DFT-PBE predicts that cubic CaTiO3 (Pm-3m) (at 6 GPa) has a theoretical smallest valence-to-conduction band gap at the same k-point of 2.406 eV. In the lab, CaTiO3 (orthorhombic perovskite, Pnma) at ambient pressure shows a smallest direct gap of 3.5 eV (Gamma-Gamma, approximate). GW (G0W0 from PBE) predicts that SrCl₂ (strontium chloride) (Pnnm, orthorhombic) has a theoretical smallest valence-to-conduction band gap at the same k-point of 8.003 eV. In experiments on SrCl2 (Fm-3m), the band gap is 7.5 eV. revTPSS gives BiInO₃ (bismuth indium oxide) (R3̄, rhombohedral) a theoretical smallest valence-to-conduction band gap at the same k-point of 1.667 eV. DFT-PBE predicts that Al2AsP (P3m1) has a theoretical smallest valence-to-conduction band gap at the same k-point of 1.916 eV. DFT-r2SCAN predicts that InS (indium sulfide) (I4/mcm, tetragonal) has a theoretical smallest valence-to-conduction band gap at the same k-point of 0.518 eV. In the lab, InS (orthorhombic, Pnnm) shows a smallest direct gap of 2.58 eV (single crystal, 10 K, optical absorption). DFT (LDA) predicts that GaAlO3 (Cm) (+1.2% shear strain between [001] and [010]) has a theoretical smallest valence-to-conduction band gap at the same k-point of 2.882 eV. When GaAlO3 (alloy, R-3c) is measured, the band gap is 6.45 eV (film, XPS energy-loss onset). DFT-PBEsol gives ordered Ga₀.₇₅Al₀.₂₅P (Pmm2, orthorhombic) (+2.25% shear, axes [100] and [010]) a theoretical smallest valence-to-conduction band gap at the same k-point of 1.432 eV. DFT-r2SCAN predicts that Na₃PSe₄ (I4̄3m, cubic) (cell parameters taken from Na₃SbSe₄) has a theoretical smallest valence-to-conduction band gap at the same k-point of 1.704 eV.